Within AM05, wurtzite InN in P63mc (remark: doubtful) is found to have a stiffness matrix element C44 of 48.35 GPa, a Poisson's ratio (Hill) of 0.319, an empirically estimated Vickers hardness of 8.241 GPa, a longitudinal sound velocity v_l (polycrystalline) of 5.458 km/s, a polycrystalline transverse sound velocity of 2.814 km/s and a Debye temperature derived from elastic moduli of 376.1 K. Experiment gives it a Knoop hardness of 1140 kgf/mm² (wurtzite) and a Debye temperature of 674 K (300 K). Experiment gives InN (P63mc) a C44 of 55 GPa (film, grazing-incidence inelastic x-ray scattering).